Calculated properties

According to r²SCAN, orthorhombic Hf₃Pt (#63) has an electronic density of states near the Fermi level (within about 0.2 eV) of 1.031 states/eV per atom, a shear modulus (VRH average) of 32.27 GPa, a Hill-averaged Young's modulus of 89.47 GPa, a ν_VRH of 0.386, a longitudinal acoustic velocity (polycrystalline average) of 3.442 km s⁻¹ and a transverse acoustic velocity vT in polycrystalline form of 1.482 km s⁻¹.

When C30H12O4 (P-1) is measured, the optical gap is 2.2 eV (film, UV-vis absorption onset). At the HSE06+D3(BJ) level, triclinic C₃₀H₁₂O₄ (#2) (at a pressure of 6 GPa) shows a calculated lowest direct bandgap of 1.674 eV.

At the rev-vdW-DF2 level, orthorhombic CuC₂N₃ (#63) (remark: doubtful) shows a hole effective mass (harmonic mean over directions) of 1.090 m_0.

At the r²SCAN level, rhombohedral Mg₂ZrPbO₆ (#146) ((0001)-plane biaxial strain: +1%) shows a total energy per atom referenced to zero strain of 2.165 meV/atom and an avg. in-plane stress (+ = tension) of 3.179 GPa.